Simulation summary

orthorhombic Al1 In1 N2 (space group Pmc2_1) was studied in r2SCAN+D3(BJ), where its calculated min. direct gap equals 1.782 eV. When Al0.5In0.5N (alloy, wurtzite, P63mc) is measured, the optical gap is 2.56 eV (film, sputtered on sapphire, degenerate n-type 10^20-10^21 cm-3, Burstein-Moss shifted).
Within N12-SX, tetragonal Cd1 Te4 Zn3 (space group P-4m2) is found to have a calculated min. direct gap of 1.987 eV.
Within PBE0, smithsonite (ZnCO3) (space group R-3c) is found to have a calculated min. direct gap of 7.572 eV.
Within vdW-DF-cx, trigonal B1 Ga1 N1 P1 (space group P3m1) (-3% biaxial strain in the (10-10) plane) is found to have a calculated min. direct gap of 0.477 eV.
BeCdSn2SbAs3 (space group Cm) (-1.2% biaxial strain in the (001) plane) was studied in HSE (remark: doubtful: the gap is so narrow that the bands may be crossed or inverted), where its calculated min. direct gap equals 0.382 eV.
tetragonal Br1 Cl5 Cs2 Po1 (space group I4mm) (+2% biaxial strain in the (100) plane) was studied in DD-r2SCANH, where its calculated min. direct gap equals 5.498 eV.
Within r2SCANh, monoclinic O4 Sc1 V1 (space group P2/c) (-2.4% uniaxial strain along [010]) is found to have a calculated min. direct gap of 3.255 eV. When unstrained O4 Sc1 V1 (I41/amd) is measured, the optical gap is 3.49 eV (77 K, lowest band of the luminescence excitation spectrum).
Within DD-PBE0, cubic double perovskite Sr2AlTaO6 (at 10 GPa) is found to have a calculated min. direct gap of 5.812 eV.